Task: estimate the HSE06@PBE result for InAlPAs (Pmm2) (-1.5% uniaxial strain along [001]).
Answer: calculated bandgap energy 1.9 eV

Q: What does optB88-vdW give for rhombohedral Co2NiMoO6 (R3)?
A: The net magnetization is 0.4 μ_B/atom.

Q: What does rVV10 give for rhombohedral La2GeBr2 (R-3m)?
A: The bulk modulus B is 28 GPa.

In the lab, Nb4GaS8 (F-43m) at ambient pressure shows a volume of 19.14 Å³/atom (293 K, diffraction).
Task: estimate the TM result for cubic Nb4GaS8 (F-43m) (pressure: 2 GPa).
Answer: V/N 19 Å3/atom